* TaSi3Ge4 in P-43m: PBEsol polycrystalline Poisson's ratio ν (Hill average) 0.367, longitudinal wave speed cL in a polycrystal 4.604 km/s, polycrystalline transverse sound velocity 2.112 km/s, Debye temperature (elastic) 250.6 K
* ordered Hf0.25Ti0.75Si in Pm: PBEsol mean atomic volume 15.1 Å3/atom
* Sn2PtS5Se, free-standing 2D crystal: PBE (remark: doubtful) CBM depth below vacuum 4.72 eV
* tin(IV) oxide in P6_222: HSE06@PBE calculated Eg (direct) 3.741 eV [measured: SnO2 (rutile, P42/mnm): band gap = 3.8 eV (powder, UV-vis-NIR diffuse reflectance)]
* Pb2Pd3Ge in R-3m: PBEsol electronic density of states near the Fermi level (within about 0.2 eV) 0.524 states/eV per atom
* PbFe2OS2 in Pmmn: PBEsol mean atomic volume 17.4 Å3/atom
* NiCuAl2 in P4/mmm, ε_[001] = +3%, uniaxial: PBEsol frequency of the lowest Γ-point optical mode (negative values denote imaginary frequencies) 147.0 cm⁻¹
* ordered WSe1.25Te0.75 in P3m1, ε_[1-100] = -2.25%, uniaxial: PET-OMat-S+D3(BJ) (machine-learned potential) ΔE vs. the undeformed cell 5.296 meV per atom, tension-positive uniaxial stress -3.588 GPa
* NbSiC2 in P6_3mc: PET-OMAD-S (machine-learned potential) (remark: without LO-TO splitting) highest optical phonon frequency at Γ 717 cm⁻¹
* Ge3C in Cm: LDA (remark: doubtful: it includes the strain energy of another functional's geometry) formation energy 0.57 eV atom⁻¹
* CuZr in Cm, +2.4% uniaxial strain along [100]: MACE-MPA-0 (machine-learned potential) mean atomic volume 17.9 Å3/atom
* InPb in R-3m: PBEsol mean atomic volume 28.0 Å3/atom